1:2 ordered perovskite Ba3CaTa2O9: calculated and measured properties

Static dielectric constant
- experiment: 30 (perovskite, ceramic, at 7 GHz)
- calculated, PBEsol: 72.95
- calculated, r2SCAN+D3(BJ): 42.1
- calculated, r2SCAN: 45.14

Lattice constant a
- experiment: 5.903 Å (powder, time-of-flight neutron diffraction)
- calculated, HSE06: 5.901 Å
- calculated, r2SCAN: 5.908 Å
- calculated, PBEsol: 5.894 Å

Lattice constant c
- experiment: 7.274 Å (powder, time-of-flight neutron diffraction)
- calculated, HSE06: 7.297 Å
- calculated, r2SCAN: 7.298 Å
- calculated, PBEsol: 7.28 Å